| Crystal | Symmetry | System | Method | Remark | Result | experiment |
|---|---|---|---|---|---|---|
| Ag2BrI | P63mc | sheet, 3 layers | LDA (VWN) | - | calculated min. direct gap 0.780 eV | - |
| O6Ru2Sr (10-11) surface | P-31m, No. 162 | 6.8 Å thick film | HSEsol | - | calculated min. direct gap 0.603 eV | bulk O6Ru2Sr (P-31m): band gap = 0.4 eV (single crystal, 10 K, Ru L3 RIXS) |
| O8SiSrV2 | P-3, No. 147 | - | HISS | - | calculated min. direct gap 5.234 eV; hole eff. mass (directional harmonic avg.) 1.653 m_0 | - |
| CaNiO3 | I4/mcm | (100) surface, 5.0 Å film | HSE06 | doubtful | calculated min. direct gap 0.593 eV | - |
| Cs3CoH6 | Fm-3m | (110) surface, 6.2 Å film | HSE06 | - | calculated min. direct gap 2.551 eV | - |
| RhAsP | P21 | (100) surface, 16.2 Å film | TASK | doubtful | calculated min. direct gap 0.336 eV | - |
| GeO3Zn (100) surface | Pnma, No. 62 | 5.1 Å thick film | HSE12s | - | calculated min. direct gap 3.632 eV | - |
| Se2Ti (001) surface | Fd-3m, No. 227 | 5.0 Å thick film | r2SCAN | - | calculated min. direct gap 0.933 eV | Se2Ti (P-3c1): band gap = 0.09 eV (film, 3 layers, 10 K, ARPES) |